Computed values

Co3Zn (space group R-3m) | GGA-PBEsol | bulk modulus B_0: 197 GPa
Cd₄SeTe₃ (space group Amm2) | r²SCAN | Debye characteristic temperature from elastic data: 165.3 K
GaInSTe (space group P6̄m2), Bi(Te), 1 out of 8 | rVV10 (remark: doubtful: the moment doesn't fit the electron count, so bands are partly filled on this k-mesh) | net spin magnetic moment per cell: 0.556 μB | max. atomic spin moment m_s: 0.161 μB
Mo₃Ni₂O₈ (space group P6₃mc) | mBEEF | max. atomic spin moment m_s: 1.686 μB [experimental value: ordered moment 1.1 μB (hexagonal, polar honeycomb M2Mo3O8 type, single crystal, for Ni, 2 K, single-crystal neutron diffraction)]